Computed values

| crystal | symmetry | case | functional | remark | result | expt. |
|---|---|---|---|---|---|---|
| GaIr2Zn | Fm-3m | - | DFT (r2SCAN) | - | volume 13.6 Å³ per atom | - |
| GaIn3S4Te2 | P1 | - | DFT (r2SCAN) | - | mean electron mass 0.23 electron masses | - |
| AgCl4Cu3 | I-42m | (001) plane strained biaxially by +1.6%, remaining dimensions unchanged | DFT (r2SCAN) | - | calculated band gap 0.70 eV | - |
| B2BaGeO6 | R-3 | uniaxial [0001] strain of +1.5% | r2SCAN+D3(BJ) | - | static permittivity 9.6 | - |
| TaW5 | Cmmm | uniaxial [001] strain of -1.2% | DFT (r2SCAN) | without LO-TO splitting | top optical phonon 225 cm⁻¹ | - |
| Ba2Ag5LaSe5S | Cm | -1% biaxial strain in the (010) plane | DFT (PBEsol) | - | volume 24.5 Å³ per atom | - |
| Rb2O | P63/mmc | - | SevenNet-l3i5 (machine-learned potential) | - | volume 39.1 Å³ per atom | Rb2O (Fm-3m): volume = 25.52 Å³/atom (diffraction) |
| Br6InMnV | P312 | - | hybrid DFT (HSE06) | - | volume 28.6 Å³ per atom | - |
| Ba3Lu4O9 | R3 | shear strain of +2.25% between the [1-100] and [0001] directions | DFT (PBEsol) | without LO-TO splitting | top optical phonon 671 cm⁻¹ | - |
| AlAs4Ga2In | Amm2 | uniaxial [100] strain of -2% | DFT-LDA | - | energy relative to the unstrained cell 3.220 meV/atom; uniaxial stress, positive in tension -2.175 GPa | - |
| As2Ge2Te5 | P-3m1 | - | DFT (r2SCAN) | - | calculated smallest direct gap 0.416 eV | - |
| MnPd8 | I4/mmm | - | rev-vdW-DF2 | - | density of states within about 0.2 eV of the Fermi level 1.383 states/eV per atom; spin polarisation near the Fermi level 9.66 %; largest spin moment on one atom 3.836 μB | - |
| Lu2PbCl2 | R-3m | - | rVV10 | - | volume 27.7 Å³ per atom | - |
| AgI6InNaY | R3 | under biaxial strain of +1% in the (0001) plane | DFT (r2SCAN) | - | calculated smallest direct gap 2.753 eV | - |
| ordered PbS0.5Se0.5 | I4_1/amd | - | PET-MAD-S 1.6 (machine-learned potential) | - | volume 28.2 Å³ per atom | - |
| CGe4Si5 | I-4m2 | shear strain of +2.4% between the [110] and [001] directions | DFT (PBEsol) | - | lowest optical phonon at the zone centre (negative if imaginary) 72.40 cm⁻¹ | - |